[PBEsol0] Sr2MnWO6 [P21/c, monoclinic], +2.4% biaxial strain in the (100) plane (remark: not the ground state): max. atomic spin moment ms = 4.438 μ_B [measured: unstrained Sr2MnWO6 (P21/c): ordered moment = 4.54 μB (for Mn, 2.4 K, neutron powder diffraction)]
[DFT-r2SCAN] CuMn2IO6 [R3, rhombohedral]: max. atomic spin moment ms = 4.008 μ_B